First-principles data

orthorhombic ordered Mg0.4Zn0.6O (Imm2)
functional: GGA-PBEsol
lattice constant a: 3.244 angstrom
unit-cell edge length b: 16.18 angstrom
cell length c: 4.516 angstrom

GaInSSe, Pb at the In position in a sheet, substitution level 1/9
functional: GGA-PBEsol
lattice constant a: 3.799 angstrom
thickness between the outermost atoms: 5.129 angstrom
mean distance between the dopant and its 4 nearest neighbours: 2.748 angstrom
per-atom area change ΔA/A0: 1.204 %

tetragonal As2Sb2Zn4Zr (P4/mmm), S at the As position (4-fold site), doped with 12.5% sulfur
functional: GGA-PBEsol
remark: doubtful: the k-mesh, or the interpolation on it, may be too coarse
lattice constant a: 3.922 angstrom
cell length c: 12.67 angstrom
mean distance between the dopant and its 4 nearest neighbours: 2.751 angstrom
change in average atomic volume: -0.508 %

monoclinic C7GeSi8 (Pm), P at the Si position (site 8 of 8), doped with 12.5% phosphorus
functional: GGA-PBE
lattice constant a: 7.581 angstrom
unit-cell edge length b: 3.200 angstrom
cell length c: 7.601 angstrom
mean distance between the dopant and its 3 nearest neighbours: 1.880 angstrom
change in average atomic volume: -0.276 %

HfTiC (R3m), under +0.5% of biaxial strain in the (0001) plane
functional: GGA-PBE
lattice constant a: 3.215 angstrom
cell length c: 15.02 angstrom

tetragonal CuRh2S4 (I41/amd)
functional: GGA-PBEsol
lattice constant a: 6.870 angstrom
cell length c: 9.729 angstrom

monoclinic C5Ta3Ti2 (C2/m), Nb at the Ta position (site 1 of 2), doped with 11.1% niobium
functional: GGA-PBEsol
lattice constant a: 10.29 angstrom
unit-cell edge length b: 3.107 angstrom
cell length c: 7.601 angstrom
mean distance between the dopant and its 6 nearest neighbours: 2.211 angstrom
change in average atomic volume: -0.012 %

orthorhombic ordered Cd0.5Zn0.5O (Pmn21), Al at the Zn position, substitution level 1/8
functional: GGA-PBEsol
lattice constant a: 3.353 angstrom
unit-cell edge length b: 6.099 angstrom
cell length c: 5.314 angstrom
mean distance between the dopant and its 4 nearest neighbours: 1.805 angstrom
change in average atomic volume: -0.540 %

tetragonal Ge2W (I4/mmm)
functional: GGA-PBEsol
lattice constant a: 3.306 angstrom
cell length c: 8.196 angstrom
density: 12.20 g/cm^3
mean nearest-neighbour distance: 2.678 angstrom
shortest interatomic distance d_min: 2.671 angstrom
lab value: a = 3.32, c = 8.192 Å (β, MoSi2 type, synthesised at high pressure), density = 12.1 g/cm³ (MoSi2 type, X-ray density, Ge-rich limit of homogeneity range, X-ray powder diffraction)

monoclinic GeSi2 (C2/m), B at the Si position (site 3 of 4), substitution level 1/16
functional: GGA-PBEsol
lattice constant a: 20.04 angstrom
unit-cell edge length b: 3.842 angstrom
cell length c: 6.663 angstrom
mean distance between the dopant and its 4 nearest neighbours: 2.094 angstrom
change in average atomic volume: -3.825 %

Sc4InN5 (I4/mmm), Ge substituting for In, 1 in 5
functional: GGA-PBE
lattice constant a: 3.207 angstrom
cell length c: 22.75 angstrom
mean distance between the dopant and its 6 nearest neighbours: 2.142 angstrom
change in average atomic volume: -1.322 %

Pb2HfTiO6 (Pmm2)
functional: GGA-PBEsol
lattice constant a: 4.013 angstrom
unit-cell edge length b: 7.930 angstrom
cell length c: 4.213 angstrom

trigonal ordered Sn0.25Si0.25Ge0.5 (P3m1)
functional: GGA-PBEsol
lattice constant a: 4.104 angstrom
cell length c: 6.808 angstrom

tetragonal Fe (I4/mmm)
functional: GGA-PBE
lattice constant a: 2.419 angstrom
cell length c: 3.677 angstrom

ZrCuSi2 (P4/nmm), under -1% of biaxial strain in the (001) plane (on the ordered crystal's own axes)
functional: GGA-PBE
lattice constant a: 3.673 angstrom
cell length c: 9.180 angstrom

HfZr (P-6m2), Sc substituting for Hf, 1 in 18
functional: GGA-PBEsol
lattice constant a: 3.174 angstrom
cell length c: 5.053 angstrom
mean distance between the dopant and its 12 nearest neighbours: 3.159 angstrom
change in average atomic volume: 0.141 %

orthorhombic Pb4SSeTe2 (Fmmm), Cl at the S position, doped with 25% chlorine
functional: GGA-PBE
lattice constant a: 8.985 angstrom
unit-cell edge length b: 12.83 angstrom
cell length c: 17.92 angstrom
mean distance between the dopant and its 6 nearest neighbours: 3.272 angstrom
change in average atomic volume: 1.054 %

tetragonal AuMgPd6 (P4/mmm)
functional: GGA-PBEsol
lattice constant a: 3.916 angstrom
cell length c: 7.821 angstrom

InGaAs2 (P1), Cd substituting for In (site 2 of 3), 1 in 6
functional: GGA-PBEsol
lattice constant a: 4.134 angstrom
unit-cell edge length b: 7.181 angstrom
cell length c: 11.06 angstrom
mean distance between the dopant and its 4 nearest neighbours: 2.589 angstrom
change in average atomic volume: -0.626 %

hexagonal Ge3Ti3V2 (P63/mcm)
functional: GGA-PBE
lattice constant a: 7.465 angstrom
cell length c: 5.056 angstrom

rhombohedral O2Si (R32), Al at the Si position, substitution level 1/9
functional: GGA-PBE
lattice constant a: 8.151 angstrom
cell length c: 7.938 angstrom
mean distance between the dopant and its 4 nearest neighbours: 1.753 angstrom
change in average atomic volume: 2.500 %

cubic C3Hf4N (Pm-3m), B at the C position, substitution level 1/12
functional: r²SCAN
lattice constant a: 4.614 angstrom
mean distance between the dopant and its 6 nearest neighbours: 2.328 angstrom
change in average atomic volume: 0.675 %

ordered TiCl1.5Br1.5, Ru at the Ti position in a sheet, substitution level 1/8
functional: GGA-PBE
lattice constant a: 6.253 angstrom
thickness between the outermost atoms: 3.221 angstrom
mean distance between the dopant and its 6 nearest neighbours: 2.469 angstrom
per-atom area change ΔA/A0: -2.229 %

tetragonal Cr2S4Zn (I41/amd), Sb at the S position, substitution level 1/16
functional: GGA-PBE
lattice constant a: 7.145 angstrom
cell length c: 10.09 angstrom
mean distance between the dopant and its 4 nearest neighbours: 2.617 angstrom
change in average atomic volume: 1.952 %

rhombohedral Mo3NbW3 (R3m)
functional: GGA-PBEsol
lattice constant a: 4.467 angstrom
cell length c: 19.16 angstrom

orthorhombic BrSSb (Pnma), Cl at the S position, substitution level 1/8
functional: PBE+D3(BJ)
lattice constant a: 8.055 angstrom
unit-cell edge length b: 4.000 angstrom
cell length c: 9.762 angstrom
mean distance between the dopant and its 3 nearest neighbours: 2.787 angstrom
change in average atomic volume: 0.618 %

monoclinic Ga2InPSb2 (Cm)
functional: r²SCAN
lattice constant a: 7.429 angstrom
unit-cell edge length b: 12.75 angstrom
cell length c: 4.285 angstrom
density: 5.295 g/cm^3
mean nearest-neighbour distance: 2.497 angstrom
average distance between Sb and its 4 nearest neighbours: 2.695 angstrom

trigonal Ge2Sr
functional: GGA-PBE
lattice constant a: 4.180 angstrom
cell length c: 5.172 angstrom
lab value: a = 4.104, c = 5.165 Å (experimental value quoted from Evers et al.)

orthorhombic AuCuIn8 (C222)
functional: GGA-PBE
lattice constant a: 6.331 angstrom
unit-cell edge length b: 12.17 angstrom
cell length c: 6.454 angstrom
density: 7.875 g/cm^3
mean nearest-neighbour distance: 2.794 angstrom
shortest interatomic distance d_min: 2.772 angstrom

HfTiSe2Te2 (P3m1)
functional: r2SCAN+D3(BJ)
lattice constant a: 3.759 angstrom
cell length c: 12.86 angstrom

cubic O2Zr
functional: GGA-PBE
lattice constant a: 5.102 angstrom
density: 6.163 g/cm^3
mean nearest-neighbour distance: 2.209 angstrom
average distance between O and its 4 nearest neighbours: 2.209 angstrom
lab value: a = 5.11 Å (cubic), density = 5.89 g/cm³ (cubic, single crystal, synthetic gem cubic zirconia)

monoclinic ordered Ge0.7Si0.3 (Cm), B at the Si position (site 2 of 3), substitution level 1/9
functional: GGA-PBE
lattice constant a: 6.876 angstrom
unit-cell edge length b: 3.970 angstrom
cell length c: 16.39 angstrom
mean distance between the dopant and its 4 nearest neighbours: 2.145 angstrom
change in average atomic volume: -2.828 %